{"formula": "NiB", "sg": "Cmcm", "xc": "PBEsol", "phonon-limited resistivity at 300 K [μΩ cm]": 10.2, "observed": "resistivity = 50 μΩ cm (298 K)"}
{"formula": "cubic TaWMo2", "sg": "Fm-3m", "xc": "PBEsol", "remark": "doubtful", "phonon-limited resistivity at 300 K [μΩ cm]": 4.7}
{"formula": "L10 TiGa", "xc": "r²SCAN", "phonon-limited resistivity at 300 K [μΩ cm]": 15.1}
{"formula": "B2 AuLu", "sg": "Pm-3m", "xc": "r²SCAN", "phonon-limited resistivity at 300 K [μΩ cm]": 18.0}
{"formula": "hexagonal SrCdGe", "sg": "P-6m2", "xc": "PBEsol", "phonon-limited resistivity at 300 K [μΩ cm]": 83.8}
{"formula": "alpha-tungsten monocarbide", "case": "under biaxial strain of +2% in the (0001) plane", "xc": "PBEsol", "phonon-limited resistivity at 300 K [μΩ cm]": 12.6, "observed": "unstrained WC (WC type, P-6m2): resistivity = 19.2 μΩ cm"}
{"formula": "tetragonal NiAgCu2", "sg": "I4/mmm", "xc": "PBEsol", "phonon-limited resistivity at 300 K [μΩ cm]": 2.6}
{"formula": "L12 Pt3Y", "sg": "Pm-3m", "xc": "PBEsol", "phonon-limited resistivity at 300 K [μΩ cm]": 14.2}
{"formula": "cubic AuIn2", "sg": "Fm-3m", "case": "under biaxial strain of +3% in the (111) plane, other dimensions fixed", "xc": "r²SCAN", "phonon-limited resistivity at 300 K [μΩ cm]": 10.2, "observed": "unstrained AuIn2 (Fm-3m): resistivity = 8 μΩ cm (295 K, quoted from Jan et al.)"}
{"formula": "CaRu2P2", "sg": "I4/mmm", "xc": "PBEsol", "phonon-limited resistivity at 300 K [μΩ cm]": 15.4}
{"formula": "cubic AgCuSn", "sg": "F-43m", "xc": "r²SCAN", "phonon-limited resistivity at 300 K [μΩ cm]": 6.1}
{"formula": "L12 TaCo3", "sg": "Pm-3m", "xc": "PBEsol", "phonon-limited resistivity at 300 K [μΩ cm]": 11.5}
{"formula": "Pt2Al3", "sg": "P-3m1", "xc": "PBEsol", "phonon-limited resistivity at 300 K [μΩ cm]": 6.2}
{"formula": "rhombohedral HfZrC", "sg": "R3m", "case": "at the lattice parameters of HfTiC", "xc": "r²SCAN", "phonon-limited resistivity at 300 K [μΩ cm]": 18.2}
{"formula": "tetragonal Hf2Al", "sg": "I4/mcm", "case": "at the lattice parameters of Hf2Ni", "xc": "PBEsol", "phonon-limited resistivity at 300 K [μΩ cm]": 32.1}
{"formula": "L12 Ag3Au", "sg": "Pm-3m", "xc": "PBEsol", "phonon-limited resistivity at 300 K [μΩ cm]": 2.1}
{"formula": "rock-salt LaSe", "sg": "Fm-3m", "xc": "PBEsol", "phonon-limited resistivity at 300 K [μΩ cm]": 18.3, "observed": "resistivity = 50 μΩ cm (NaCl type)"}
{"formula": "bcc vanadium metal", "case": "+1% [001] uniaxial strain", "xc": "PBEsol", "phonon-limited resistivity at 300 K [μΩ cm]": 24.1, "observed": "unstrained V (Im-3m): resistivity = 20 μΩ cm (293 K)"}
{"formula": "AuCu3-type YIn3", "sg": "Pm-3m", "case": "at the lattice parameters of YSn3", "xc": "r²SCAN", "phonon-limited resistivity at 300 K [μΩ cm]": 15.7, "observed": "unstrained YIn3 (Pm-3m): resistivity = 8 μΩ cm (single crystal, 295 K, four-wire resistance)"}
{"formula": "Rb", "sg": "Im-3m", "case": "+2.4% biaxial strain in the (111) plane, other dimensions held", "xc": "r²SCAN", "phonon-limited resistivity at 300 K [μΩ cm]": 6.7, "observed": "unstrained Rb (Im-3m): resistivity = 12 μΩ cm (291 K)"}
{"formula": "TaNbSi", "sg": "P3m1", "xc": "r²SCAN", "phonon-limited resistivity at 300 K [μΩ cm]": 21.3}
{"formula": "trigonal Nb4Al2CN", "sg": "P-3m1", "xc": "PBEsol", "phonon-limited resistivity at 300 K [μΩ cm]": 29.5}
{"formula": "Ti2InC MAX phase", "case": "at a pressure of 2.5 GPa", "xc": "PBEsol", "phonon-limited resistivity at 300 K [μΩ cm]": 11.2, "observed": "Ti2InC (P63/mmc) at ambient pressure: resistivity = 20 μΩ cm (300 K)"}
{"formula": "monoclinic TiMo", "sg": "P2_1/m", "xc": "PBEsol", "phonon-limited resistivity at 300 K [μΩ cm]": 25.2}
{"formula": "hcp Sc", "sg": "P63/mmc", "xc": "PBEsol", "phonon-limited resistivity at 300 K [μΩ cm]": 41.3, "observed": "resistivity = 61 μΩ cm (hexagonal close packed, 293 K)"}
{"formula": "shandite-type Ni3In2S2", "xc": "PBEsol", "phonon-limited resistivity at 300 K [μΩ cm]": 32.3}
{"formula": "cubic elemental lithium", "sg": "Im-3m", "xc": "PBEsol", "phonon-limited resistivity at 300 K [μΩ cm]": 11.1, "observed": "resistivity = 8.47 μΩ cm (273 K)"}
{"formula": "tetragonal LaIrSi3", "sg": "I4mm", "case": "under biaxial strain of +1% in the (001) plane", "xc": "PBEsol", "phonon-limited resistivity at 300 K [μΩ cm]": 26.4}
{"formula": "Pd", "sg": "Fm-3m", "xc": "r²SCAN", "phonon-limited resistivity at 300 K [μΩ cm]": 9.7, "observed": "resistivity = 10.8 μΩ cm (293 K)"}
{"formula": "C15 LaNi2", "xc": "PBEsol", "remark": "doubtful", "phonon-limited resistivity at 300 K [μΩ cm]": 32.0}
{"formula": "TiTaNb2", "sg": "P4mm", "case": "on the lattice of TiTaW2", "xc": "r²SCAN", "remark": "doubtful", "phonon-limited resistivity at 300 K [μΩ cm]": 40.9}
{"formula": "NiAs-type scandium monotelluride", "xc": "PBEsol", "phonon-limited resistivity at 300 K [μΩ cm]": 48.2}